Within LAK, Ca2Fe2O5 (Pnma) is found to have a lattice constant a of 5.475 Å, a lattice constant b of 14.786 Å and a unit-cell parameter c of 5.614 Å. In experiments on it, a = 5.39, b = 14.68, c = 5.64 Å (diffraction, on the paper's own axes). B1 ytterbium arsenide was studied in AM05, where its lattice constant a equals 5.702 Å. In experiments on it, a = 5.698 Å (NaCl type). Within HSE06+D3, zinc-blende GaP (F-43m) is found to have a lattice constant a of 5.405 Å. In experiments on GaP (F-43m), a = 5.45 Å (zincblende, table headed low temperature). hexagonal Sc<sub>3</sub>In was studied in LAK, where its lattice constant a equals 6.488 Å and its unit-cell parameter c equals 5.289 Å. Measurements on it find a = 6.421, c = 5.183 Å (diffraction). EuCd<sub>2</sub>P<sub>2</sub> (P-3m1) was studied in r²SCANh, where its lattice constant a equals 4.332 Å and its unit-cell parameter c equals 7.164 Å. Experiment gives EuCd2P2 (P-3m1) a = 4.324, c = 7.179 Å (powder X-ray diffraction). 1T-vanadium diselenide was studied in optB86b-vdW, where its lattice constant a equals 3.332 Å and its unit-cell parameter c equals 6.160 Å. Experiment gives it a = 3.355, c = 6.134 Å (CdI2 type). Within revPBE+D3, Heusler Ni2NbGa (Fm-3m) is found to have a lattice constant a of 5.891 Å. In the lab, it shows a = 5.956 Å (experimental value quoted from Waki et al.). Within HSE06+D3, B2 zirconium cobalt (Pm-3m) is found to have a lattice constant a of 3.188 Å. When it is measured, a = 3.194 Å (diffraction). CeNiC2 (Amm2) was studied in DFT-PBEsol, where its lattice constant a equals 3.776 Å, its lattice constant b equals 4.499 Å and its unit-cell parameter c equals 5.907 Å. When it is measured, a = 3.876, b = 4.548, c = 6.161 Å (orthorhombic CeNiC2 type, 300 K, neutron powder diffraction, on the paper's own axes). SmAlO3 (Pnma) was studied in PBE0, where its lattice constant a equals 5.298 Å, its lattice constant b equals 7.461 Å and its unit-cell parameter c equals 5.272 Å. Experiment gives it a = 5.29, b = 7.474, c = 5.291 Å (diffraction, on the paper's own axes). Within optB86b-vdW, RbOs<sub>2</sub>O<sub>6</sub> (Fd-3m) is found to have a lattice constant a of 10.151 Å. Experimentally, it has a = 10.114 Å (β-pyrochlore). Within vdW-DF-cx, AlB2-type chromium diboride is found to have a lattice constant a of 2.950 Å and a unit-cell parameter c of 3.022 Å. In experiments on it, a = 2.969, c = 3.066 Å (θ, AlB2 type).